r2SCAN run on caesium oxide (Fm-3m) finished: volume = 30.9 Å³/atom; vs experimental value: Cs2O (R-3m): volume = 33.10 Å³/atom (diffraction)
r2SCAN run on BaBe₂As₂ (I4/mmm) finished: volume = 19.8 Å³/atom
r2SCAN+U run on NaLaVO4 (I4mm) finished: volume = 12.7 Å³/atom
r2SCAN+rVV10 run on CsNb₃Te₃ (P6₃/m) finished: volume = 31.1 Å³/atom
PBE run on rubidium hydroxide (P2₁/c) finished: volume = 16.7 Å³/atom
r2SCAN run on Pb₂HgWO₆ (P-1) finished: volume = 18.9 Å³/atom
PBE run on RbWF₇ (R3) finished: volume = 17.3 Å³/atom
r2SCAN run on Na3AgCdOF4 (P4mm) finished: volume = 12.9 Å³/atom
r2SCAN+rVV10 run on Sr₄PbO₅ (P2₁/m) finished: volume = 17.1 Å³/atom
r2SCAN run on Fe4AsP (Pm) finished: volume = 12.4 Å³/atom
PBE run on Cs₄AuTlSn₃ (Cc) finished: volume = 45.4 Å³/atom
r2SCAN run on CsCuCl₂ (Cmcm) finished: volume = 27.1 Å³/atom
r2SCAN run on CuPSe4 (C2/c) finished: volume = 29.5 Å³/atom
r2SCAN run on K3ZnH5 (I4/mcm) finished: volume = 17.2 Å³/atom; vs experimental value: volume = 17.83 Å³/atom (diffraction)
PBE run on C14 YMg2 (P63/mmc) finished: volume = 26.1 Å³/atom; vs experimental value: volume = 25.65 Å³/atom (diffraction)
r2SCAN run on Li₅Mn₃Sb₄ (P-43m) finished: volume = 22.6 Å³/atom
r2SCAN run on La₆CoInSi (Immm) finished: volume = 30.7 Å³/atom
r2SCAN+D4 run on tetraphosphorus decasulfide (R3) finished: volume = 30.2 Å³/atom
r2SCAN run on KTlO (C2/m) finished: volume = 23.5 Å³/atom; vs experimental value: volume = 23.41 Å³/atom (diffraction)
r2SCAN run on ErAuIn (P-62m) finished: volume = 22.2 Å³/atom; vs experimental value: volume = 21.80 Å³/atom (diffraction)
r2SCAN+rVV10 run on lanarkite (monobasic lead sulfate) finished: volume = 15.3 Å³/atom; vs experimental value: volume = 15.61 Å³/atom (diffraction)
r2SCAN run on half-Heusler yttrium platinum antimonide finished: volume = 23.8 Å³/atom; vs experimental value: volume = 23.05 Å³/atom (diffraction)
r2SCAN run on TaNi₂ (Fd-3m), spin polarization neglected finished: volume = 12.6 Å³/atom; vs experimental value: TaNi2 (I4/mmm): volume = 13.11 Å³/atom (diffraction)
r2SCAN run on aluminium oxyfluoride (Pmmn) finished: volume = 10.1 Å³/atom